DFT results

## La3Ni4O12 (R-3c, No. 167), neutral vacant O site (Va_O)
DFT (r2SCAN) results
change in net magnetic moment per vacancy: 2.1 μB

## LaB3N4 (P-62c, No. 190)
hybrid DFT (HSE06) results
calculated band gap: 2.7 eV

## CsCl-type NiGa
DFT (r2SCAN) results
shear modulus: 51 GPa
Young's modulus: 140 GPa

## Ti5N6 (P3, No. 143)
revTPSS results
formation energy: -1.6 eV per atom

## LiB5C27N4 (Pmm2, No. 25)
DFT (r2SCAN) results
calculated density: 2.08 g/cm³
energy relative to competing phases: 39 meV/atom
cohesive energy: 7.24 eV per atom
Fermi-level density of states: 0.03 per eV per atom

## KRhSe2 (R-3m, No. 166)
r2SCAN+rVV10 results
formation energy: -0.9 eV per atom

## Ba6ZnSnO2 (Pmma, No. 51)
DFT (r2SCAN) results
calculated density: 5.30 g/cm³
energy relative to competing phases: 28 meV/atom
cohesive energy: 3.64 eV per atom
Fermi-level density of states: 0.23 per eV per atom

## U3V2O11(SeO4)3 (C2)
r2SCAN+D4 results
shear modulus: 16 GPa
Young's modulus: 39 GPa

## Nb5Tl2Te2 (P4/mmm, No. 123)
r2SCAN+rVV10 results
volume: 23 Å3/atom

## MgNiGeO4 (Imma, No. 74)
DFT (r2SCAN) results
formation energy: -2.0 eV per atom

## LaPtP (P-6m2, No. 187), (11-21) face
DFT (r2SCAN) results
E_surf: 1.2 J/m2

## scandium orthoniobate (I-4m2, No. 119)
hybrid DFT (HSE06) results
calculated band gap: 3.5 eV
experiment: ScNbO4 (monoclinic wolframite-type, P2/c): band gap = 4.8 eV (powder, UV-vis diffuse reflectance)